Computed values

Crystal  Symmetry  Case  experimental value  Functional  Remark  Result
V3Ag4  P6/mmm  on the lattice of V3Pd4  -  PBEsol  -  phonon-limited basal-plane resistivity at room temperature 33.39 micro-ohm cm; phonon-limited resistivity along the c axis at room temperature 68.41 micro-ohm cm; dimensionless electron–phonon coupling λel-ph 0.609; electronic MFP λe (T = 300 K) 3.105 nm
CsTiO6I  P312  -  -  r²SCAN+D3(BJ)  without LO-TO splitting  highest-frequency Γ mode without LO–TO splitting 696 cm-1
ZnTe  P3m1  -  ZnTe (F-43m): band gap 2.26 eV (bulk)  RS-DDH  -  theoretical lowest direct bandgap 2.067 eV
Pb2GeSe2Te  P3m1  -  -  HSE06  -  theoretical band-gap energy 1.0 eV
Ruddlesden-Popper Ba2SnO4  I4/mmm  -  -  rev-vdW-DF2  -  theoretical band-gap energy 2.7 eV
ZnGa2Se3S  Cm  -  -  HSE06  -  volume per atom 24 Å3/atom
NaFeS3  R-3  under biaxial strain of +1% in the (0001) plane  -  r2SCAN  -  strain component in the direction normal to (0001) -0.940 %
KB2NbO6  R-3  -  -  SevenNet-l3i5 (machine-learned potential)  -  bulk modulus B 45 GPa
LuGaAl2O6  R3m  -  -  r²SCAN+D3(BJ)  -  electron band mass 0.41 mₑ
ordered BeSn0.5Ge0.5P2  I-4  -  -  PBEsol  -  c13 54.98 GPa; c33 140.9 GPa; c44 69.51 GPa; Voigt-Reuss-Hill Poisson ratio ν_VRH 0.221; longitudinal sound velocity vl (polycrystalline) 6.512 km s⁻¹; polycrystalline transverse sound velocity 3.896 km s⁻¹
RuSi2  P4/mmm  -  RuSi2 (phase not stated): formation enthalpy -16 kcal/mol, or -0.231 eV/atom (298 K)  SevenNet-l3i5 (machine-learned potential)  -  ΔEf -0.4 eV per atom
BaRh2Zn  R-3m  -  -  r2SCAN  -  resistivity ρ at 300 K 49 micro-ohm cm
ScKSe2  R3m  -  -  MACE-MPA-0 (machine-learned potential)  -  ΔEf -1.5 eV per atom
MnV2S4  P-1  -  -  PBEsol  not the ground state  average DOS within approximately ±0.4 eV of the Fermi level 0.757 states/eV per atom
MnGa  Cmcm  -  -  HISS  without LO-TO splitting  highest-frequency Γ mode without LO–TO splitting 222 cm-1
LaSbAs  P-6m2  -  -  optB88-vdW  -  lowest zone-center optical phonon frequency (negative if imaginary) 45.59 cm-1
CaPtAl2  R3m  at the lattice parameters of BaPtAl2  -  r2SCAN  -  average DOS within approximately ±0.2 eV of the Fermi level 0.470 states/eV per atom; mean Fermi velocity ⟨vF⟩ 6.525 10⁵ m/s; Drude plasma energy ħω_p averaged over directions 5.155 eV; bare in-plane plasma frequency ωp,ab 5.363 eV; Drude ħω_p (c-axis component) 4.714 eV; orientationally averaged ρλ figure of merit 14.61 10⁻¹⁶ Ω m²
KAgZn3O4  Cm  +2.4% biaxial (010) strain at constant perpendicular cell length  -  HSE06  -  theoretical band-gap energy 1.6 eV
HgO  R3m  -  HgO (Imm2): volume 16.13 Å³/atom (diffraction)  PBEsol  -  volume per atom 17 Å3/atom
Ta2Ti4CN2  C2  -  -  HSE12s  -  theoretical band-gap energy 0.0 eV
AlB2-type HfB2  P6/mmm  -  band gap 0 eV (a metal, no gap)  HSE06  -  theoretical band-gap energy 0.0 eV
ordered Ir2Ge0.5Si0.5  P4/mmm  -  -  MS-PBEl  -  ΔEf -0.2 eV per atom
MnAu5  Cmmm  at the lattice parameters of MnPd5  -  r2SCAN  without LO-TO splitting  highest-frequency Γ mode without LO–TO splitting 232 cm-1
VInPF6  P3  -  -  HSE06  -  lowest zone-center optical phonon frequency (negative if imaginary) 65.76 cm-1
Ba2RhVO6  Fm-3m  -  -  TASK  doubtful  electron band mass 0.31 mₑ
PbHfO3  P2_1/m  -  -  r2SCAN  -  length of lattice vector a 5.341 angstrom; unit-cell edge length b 3.427 angstrom; cell length c 8.306 angstrom; density 9.677 g cm⁻³; nearest-neighbor distance averaged over all atoms 2.142 angstrom; β angle of the conventional unit cell 101.8 degrees
ZrAg5  Cmmm  at the lattice parameters of ZrPd5  -  PBEsol  without LO-TO splitting  highest-frequency Γ mode without LO–TO splitting 233 cm-1
Hf2Si  I4/mcm  +1% uniaxial strain along [110]  -  PBEsol  without LO-TO splitting  highest-frequency Γ mode without LO–TO splitting 355 cm-1
ZrRhNiCu  Pmmm  -  -  PBEsol  -  lowest zone-center optical phonon frequency (negative if imaginary) 154.2 cm-1
TaRh5  Cmmm  -  -  MACE-MPA-0 (machine-learned potential)  -  volume per atom 15 Å3/atom
BaMgCu  P-6m2  -  -  r2SCAN  -  ρλ perpendicular to the c-axis 16.76 10⁻¹⁶ Ω m²; ρ0λ along c 21.52 10⁻¹⁶ Ω m²
ordered Ga0.75In0.25P0.75Sb0.25  Amm2  -  -  PBEsol  doubtful: the gap is so narrow that the bands may be inverted  electron band mass 0.06 mₑ